1. GaGe8Si3 in P1, far pair: DFT-PBE a 8.062 Å, cell length b 8.020 Å, c-axis length 10.68 Å, minimum Ga–Ga separation 4.684 Å
2. cubic perovskite lead metastannate, neutral Pb vacancy (V<sub>Pb</sub>), 40-atom cell, from the pure elements: PET-OMAD-S (machine-learned potential) defect formation energy 3.52 eV
3. MoSeTe, neutral Te vacancy (V<sub>Te</sub>) (site 2 of 2) in a sheet, 36-atom cell: DFT-r2SCAN (remark: doubtful) ionization energy 5.11 eV
4. Li<sub>5</sub>NCl<sub>2</sub> in R-3m, #166: DFT-PBEsol a 3.605 Å, c-axis length 28.36 Å
5. wurtzite magnesium telluride, (11-20) face, 4.6 Å film: DFT-PBE mean distance to the closest neighbouring atom 2.747 Å, geometric slab thickness excluding atomic radii 2.725 Å, minimum atomic pair distance r<sub>min</sub> 2.747 Å
6. AlN (aluminium nitride), neutral Li in an interstitial position (Li<sub>i</sub>), 48-atom cell: DFT-PBEsol max. displacement of host atoms 0.147 Å
7. CrMoCN in P3m1, #156, (11-20) face, 7.0 Å film: DFT (LDA) (remark: doubtful: it includes the strain energy of another functional's geometry) surface energy σ 3.01 J m-2
8. CrFeAs2 in Pmc21: DFT-PBEsol total magnetic moment per atom 0.53 μB per atom
9. Pb<sub>3</sub>ZrTi<sub>2</sub>O<sub>9</sub> in Cmm2, #35, neutral Ti vacancy (V<sub>Ti</sub>), 30-atom cell, from the pure elements: DFT-PBEsol defect formation energy 11.66 eV
10. trirutile magnesium ditantalate, (001) face, 9.2 Å film: DFT-PBE ionization energy 7.41 eV
11. alpha-quartz silicon(IV) oxide, neutral Li in an interstitial position (Li<sub>i</sub>), 27-atom cell, Si-rich: DFT-PBE defect formation energy 1.35 eV
12. γ-Si3N4 in Fd-3m, Fe substituting for Si (6-fold site), 16.7% Fe: DFT-PBE calculated largest E<sub>g</sub> near the Fermi energy 0.376 eV, calculated ε(lowest unoccupied) − ε(highest occupied) 0.376 eV; vs experiment: undoped Si3N4 (c (cubic), Fd-3m): band gap 4.8 eV
13. O3-sodium cobalt oxide, (11-20) face, 4.4 Å film: revPBE calculated band-gap energy 0.00 eV
14. LiSbTe2 in R-3m, (11-20) surface, 4.3 Å film: PBE+D3(BJ) calculated lowest direct band-gap energy E<sub>dir</sub> 1.505 eV
15. ordered In<sub>0.6</sub>Al<sub>0.4</sub>As<sub>0.8</sub>Sb<sub>0.2</sub> in Cm, #8: PET-OMat-S (machine-learned potential) formation enthalpy -0.27 eV atom⁻¹
16. Ga<sub>3</sub>Al<sub>3</sub>As<sub>2</sub>P<sub>4</sub> in Cm, #8: SevenNet-l3i5 (machine-learned potential) G<sub>H</sub> 36.97 GPa, E<sub>Hill</sub> 95.06 GPa, maximum zone-centre phonon frequency ω<sub>max</sub> of the modelled cell 401.3 cm⁻¹, mixing enthalpy with respect to P1 GaAlAs<sub>2</sub> and P1 GaAlP<sub>2</sub> 2.700 meV/atom, VRH Poisson's ratio 0.286, calculated Vickers hardness (empirical relation) 5.583 GPa
17. Ta<sub>8</sub>N<sub>5</sub> in P4/mmm, #123: AM05 density of states within about 0.4 eV of the Fermi energy 0.515 states/eV per atom
18. EuIn<sub>2</sub>Bi<sub>2</sub> in P-3m1, #164: DFT-PBEsol formation enthalpy -0.30 eV atom⁻¹
19. PbMgO<sub>2</sub> in P4/nmm, #129, (100) face, 8.0 Å film: PBE+D3 surface energy σ 1.21 J m-2
20. B3N2P in Cm, (010) surface, 6.7 Å film: PBE+D3(BJ) electron affinity (EA) 5.35 eV
21. Na<sub>9</sub>Sb<sub>2</sub>P in Immm, #71: PET-MAD-S 1.6 (machine-learned potential) G<sub>H</sub> 15.27 GPa, E<sub>Hill</sub> 37.26 GPa, maximum zone-centre phonon frequency ω<sub>max</sub> of the modelled cell 238.2 cm⁻¹, mixing enthalpy with respect to Fm-3m Na<sub>3</sub>P and Fm-3m Na<sub>3</sub>Sb 1.139 meV/atom, VRH Poisson's ratio 0.220, isotropic aggregate V<sub>P</sub> 3.937 km/s
22. δ-titanium(II) hydride: DFT (LDA) (remark: doubtful: it includes the strain energy of another functional's geometry) formation enthalpy -0.74 eV atom⁻¹; vs experiment: formation enthalpy -130.3 kJ/mol (reaction calorimetry with H2 gas at 323 K)
23. c-boron nitride, (110) face, 10.3 Å film: HSE06@PBE electron affinity (EA) 3.60 eV; vs experiment: BN (cubic, F-43m): electron affinity -0.3 eV
24. TiAlN2 in P3m1, (11-20) surface, 7.9 Å film: PET-OMat-S (machine-learned potential) surface energy σ 1.62 J m-2
25. CoNi<sub>3</sub>Si<sub>8</sub> in Pmmm, #47, Mn substituting for Ni (Mn<sub>Ni</sub>) (site 1 of 2), 1 in 6: PET-OMat-S (machine-learned potential) substitution energy 0.49 eV
26. Pb2ZrTiO6 in I4mm: DFT-PBE calculated largest E<sub>g</sub> near the Fermi energy 2.101 eV, calculated ε(lowest unoccupied) − ε(highest occupied) 2.101 eV
27. half-Heusler ScAuSn in F-43m, (110) surface, 4.6 Å film: DFT-PBE surface energy σ 1.11 J m-2
28. K<sub>2</sub>AgAuO<sub>4</sub> in P-1, #2: DFT-PBEsol mean atomic volume 15.5 Å3/atom
29. NbP (niobium monophosphide) in Imm2, #44, Sn substituting for P (Sn<sub>P</sub>) (site 1 of 2), under -3% of biaxial strain in the (100) plane, 1 in 18: PET-OMAD-S (machine-learned potential) substitution energy 3.44 eV
30. B2 AuZn, In substituting for Au (In<sub>Au</sub>), 12.5% In: DFT-r2SCAN density of states within about 0.4 eV of the Fermi energy 0.238 states/eV per atom
31. ordered W<sub>0.5</sub>Mo<sub>0.5</sub>Al<sub>5</sub> in P312, #149: DFT-r2SCAN density of states within about 0.4 eV of the Fermi energy 0.176 states/eV per atom
32. LiAg<sub>2</sub>Cd in Fm-3m, #225, (110) face, 4.7 Å film: DFT-PBE work function 3.79 eV